Computed values

HSE06 gives CuBO2 [No. 12] an E_form of -1.66 eV per atom.
In the lab, Ba2BiTaO6 (R-3) shows a band gap of 3.2 eV (film, 40 nm, optical absorption). r²SCAN predicts that Ba2BiTaO6 [No. 12] has a computed E_g (direct) of 2.895 eV.
r²SCAN predicts that LaSc2Al3N6 [P3m1] (on the lattice of YSc2Al3N6) has an average nearest-neighbor distance of 2.142 Å and a mean distance d_avg of the 6 nearest atoms from the La site of 2.464 Å.
rVV10 predicts that Hf3SSe4Te [No. 156] (+1% axial strain in the [11-20] direction) (remark: without LO-TO splitting) has a highest optical phonon frequency at Γ of 279 cm-1.